Simulation summary

MgYNiCu (F-43m, #216); PBEsol; atomic volume: 17.0 Å³/atom
Cs2K2CdAsP (R3m, #160); mBEEF; atomic volume: 43.2 Å³/atom
W4Mn (I4/m); SevenNet-0 (machine-learned potential); atomic volume: 15.3 Å³/atom
hexagonal ZnIn2S4 (P63mc, #186); LDA; atomic volume: 21.7 Å³/atom [measured: volume = 22.63 Å³/atom (diffraction)]
Sc2Se3 (R-3c, #167); HSE06; atomic volume: 24.3 Å³/atom
CrTi2TaN4 (P2/m); PBEsol; atomic volume: 9.4 Å³/atom
Bi2OS2 (C2/m, #12); SevenNet-0 (machine-learned potential); atomic volume: 25.2 Å³/atom
Rh2NiAl3 (P4/mmm); r2SCAN+rVV10; atomic volume: 12.7 Å³/atom
CaZnGa3 (I-4m2); r²SCAN; atomic volume: 19.1 Å³/atom
Sr2CdO3 (P-3m1); MACE-MPA-0 (machine-learned potential); atomic volume: 16.1 Å³/atom
HfRhNiSn (F-43m, #216); PBEsol; atomic volume: 15.9 Å³/atom
Cr3Sn (Pm-3n, #223); r2SCAN+rVV10; atomic volume: 13.3 Å³/atom
SrPt2GaGe (P4/nmm); r2SCAN+D3(BJ); atomic volume: 19.4 Å³/atom
SrGeN2 (I-42d, #122); r²SCAN; atomic volume: 14.4 Å³/atom
Mg2Sn2GeO8 (C2/m, #12); r²SCAN; atomic volume: 11.7 Å³/atom
Ba3PbCu4Te8 (I4mm, #107); PBEsol; atomic volume: 29.1 Å³/atom
Be3HgTe2S2 (Cmm2); PBEsol; atomic volume: 20.5 Å³/atom
SnReS3Se (C2/m, #12); r2SCAN+D3(BJ); atomic volume: 20.9 Å³/atom
bcc V; PET-OMat-S (machine-learned potential); atomic volume: 13.4 Å³/atom [measured: volume = 13.85 Å³/atom (diffraction)]
BaSr2Fe3O9 (P-3m1, #164); HSE06; atomic volume: 11.6 Å³/atom
V2Pt3Se5Te5 (Cm); rVV10; atomic volume: 24.2 Å³/atom
ZrAu3 (Pmmn, #59); PBEsol; atomic volume: 17.8 Å³/atom
alpha-Sn (Fd-3m); PET-OMAD-S (machine-learned potential); atomic volume: 34.8 Å³/atom [measured: volume = 34.19 Å³/atom (diffraction)]
BaTa2Se6 (C2/m, #12); PET-MAD-S 1.6 (machine-learned potential); atomic volume: 30.6 Å³/atom
CoCu3Al5 (I-4m2, #119); PET-OMat-S (machine-learned potential); atomic volume: 15.4 Å³/atom
Pb2ZrSnO6 (R3, #146); BEEF-vdW; atomic volume: 14.5 Å³/atom
Ag4CdHgBr8 (Amm2, #38); PBEsol; atomic volume: 30.7 Å³/atom
Hf2ZrNbN4 (I-4m2, #119); r²SCAN; atomic volume: 11.5 Å³/atom
BaMnCoP2 (I-4m2, #119); MACE-MPA-0 (machine-learned potential); atomic volume: 18.3 Å³/atom
MnCo3Ni4Al8 (I4/mmm, #139); PBEsol; atomic volume: 11.6 Å³/atom
Hf2TiVO8 (Imm2); SevenNet-0 (machine-learned potential); atomic volume: 11.7 Å³/atom
Cs2AlH5 (P4/mmm); SevenNet-l3i5 (machine-learned potential); atomic volume: 20.3 Å³/atom